Compound; Space group; Case; Theory; Theoretical band gap [eV]; observed
InBSb₂; P4̄m2; -; r2SCAN; 0.0; -
Nb-Pt compound NbPt₂; Fd3̄m; same cell size and shape as NbCo₂; HSE06; 0.0; -
InGa₄As₅ (indium gallium arsenide); I4̄m2; -; v2-sregTM; 0.6; "Ga0.8In0.2As (alloy, F-43m): band gap 1.13 eV (film, 300 K, direct; epitaxial single crystal on (100) GaAs, n = 1e17-1e18 cm-3, electroreflectance)"
TiWN₂ (titanium tungsten nitride); P6̄m2; -; HSE06; 0.0; -
Cu₂GaAlO₄ (copper gallium aluminum oxide); P3̄m1; external pressure of 8 GPa; PBEsol; 1.5; CuAl0.5Ga0.5O2 (alloy, R-3m) at ambient pressure: band gap 2.84 eV (optical absorption)
In₂Ga₂BAs₅; I4̄m2; -; HISS; 1.0; -
beta-tellurium(VI) oxide; -; -; GW (G0W0@HSE06); 3.8; optical gap 3.1 eV (at an unstated temperature, by diffuse reflectance)
Li₂TlAsO₄; I4̄2m; -; optB86b-vdW; 2.9; -
Cu₃AgCl₄ (copper silver chloride); I4̄2m; -; evGW@r2SCAN; 2.2; -
AgRhS₂ (silver rhodium sulfide); R3̄m; -; HISS; 2.2; -
MoCl₆ (molybdenum chloride); P3̄1m; -; SOGGA; 1.1; -
Ga3AlPAs3; Pmm2; +1.5% biaxial strain in the (001) plane; HSE06; 1.7; -
AuLiCuPSe₄; I4̄; -; optB88-vdW; 0.2; -
TiCd2; P6/mmm; -; HSE06; 0.0; -
Sr-Sn compound Sr₂Sn; Fm3̄m; same cell size and shape as Sr₂Ge; HLE16; 1.1; -
Cs₂Na₂Mg₄SbAs₃; I4mm; -; HSE06; 1.5; -